{"compound": "metallic silver", "observed": "volume = 17.06 Å³/atom (diffraction)", "method": "DFT-LDA", "average volume per atom [A^3/atom]": 16.3}
{"compound": "hexagonal CoTi", "space_group": "P-6m2", "method": "DFT (PBE)", "average volume per atom [A^3/atom]": 13.6}
{"compound": "rhombohedral V3Ta4C7", "space_group": "R-3m", "method": "PET-MAD-S 1.6 (machine-learned potential)", "average volume per atom [A^3/atom]": 10.2}
{"compound": "trigonal Cd3HgS3Se", "space_group": "P3m1", "method": "DFT (PBE)", "average volume per atom [A^3/atom]": 27.2}
{"compound": "trigonal ordered Ta0.5Nb0.5Al5", "space_group": "P312", "system": "+1.5% biaxial strain parallel to (0001)", "method": "r2SCAN meta-GGA", "average volume per atom [A^3/atom]": 16.2}
{"compound": "NbMoO5", "space_group": "Amm2", "method": "DFT (PBEsol)", "average volume per atom [A^3/atom]": 13.4}
{"compound": "monoclinic TiZr2N3", "space_group": "P21/m", "system": "+2% biaxial strain parallel to (010)", "method": "DFT (PBEsol)", "average volume per atom [A^3/atom]": 11.3}
{"compound": "orthorhombic NbSi", "space_group": "Cmmm", "method": "revPBE", "average volume per atom [A^3/atom]": 16.0}
{"compound": "monoclinic ordered Co2Si0.75Ge0.25", "space_group": "Pm", "system": "-2% [010] uniaxial strain", "method": "MACE-MPA-0 (machine-learned potential)", "average volume per atom [A^3/atom]": 10.8}
{"compound": "orthorhombic InCsP2S6", "space_group": "Imm2", "method": "DFT (PBEsol)", "average volume per atom [A^3/atom]": 26.4}
{"compound": "Pt3Ni3Pb2", "space_group": "P-4m2", "method": "PET-OMat-S (machine-learned potential)", "average volume per atom [A^3/atom]": 15.8}
{"compound": "cubic V2Ti", "space_group": "Fd-3m", "method": "TPSS", "average volume per atom [A^3/atom]": 14.6}
{"compound": "tetragonal GaInAg2Se4", "space_group": "I-4", "method": "DFT (PBEsol)", "average volume per atom [A^3/atom]": 25.8}
{"compound": "TiNbCo4", "space_group": "Pmma", "method": "r2SCAN meta-GGA", "remark": "doubtful", "average volume per atom [A^3/atom]": 12.7}
{"compound": "rhombohedral ZnK4P2", "space_group": "R-3m", "system": "+0.5% biaxial strain parallel to (0001)", "observed": "unstrained ZnK4P2 (R-3m): volume = 34.53 Å³/atom (diffraction)", "method": "DFT (PBEsol)", "average volume per atom [A^3/atom]": 33.5}
{"compound": "tetragonal AuPtFe6", "space_group": "P4/mmm", "system": "+1.5% [110] uniaxial strain", "method": "EAM (force field)", "average volume per atom [A^3/atom]": 12.5}
{"compound": "willemite-II trisilicon tetranitride", "system": "-1.2% [111] uniaxial strain", "observed": "unstrained Si3N4 (P63/m): volume = 10.40 Å³/atom (295 K, diffraction)", "method": "MACE-MPA-0 (machine-learned potential)", "average volume per atom [A^3/atom]": 9.7}
{"compound": "orthorhombic yttrium monoaluminate", "space_group": "Imma", "observed": "YAlO3 (P63/mmc): volume = 12.34 Å³/atom (diffraction)", "method": "DFT (PBE)", "average volume per atom [A^3/atom]": 10.4}
{"compound": "AuCu3Sn4", "space_group": "Pmma", "system": "-2% biaxial strain in the (001) plane", "method": "r2SCAN meta-GGA", "average volume per atom [A^3/atom]": 19.5}
{"compound": "GeC", "space_group": "P3m1", "method": "r2SCAN meta-GGA", "average volume per atom [A^3/atom]": 11.9}
{"compound": "tetragonal NbScSr2O6", "space_group": "I4/m", "system": "+1.5% [100] uniaxial strain", "method": "DFT (PBEsol)", "average volume per atom [A^3/atom]": 13.0}
{"compound": "rhombohedral InBSb2", "space_group": "R3m", "method": "PET-OMat-S (machine-learned potential)", "average volume per atom [A^3/atom]": 26.0}
{"compound": "L12 Fe3Ge", "observed": "Fe3Ge (P63/mmc): volume = 12.21 Å³/atom (diffraction)", "method": "PET-OMat-S (machine-learned potential)", "average volume per atom [A^3/atom]": 12.0}
{"compound": "rhombohedral ordered Mg0.5Cd0.5S", "space_group": "R-3m", "system": "under 8 GPa", "method": "PET-OMAD-S (machine-learned potential)", "average volume per atom [A^3/atom]": 17.1}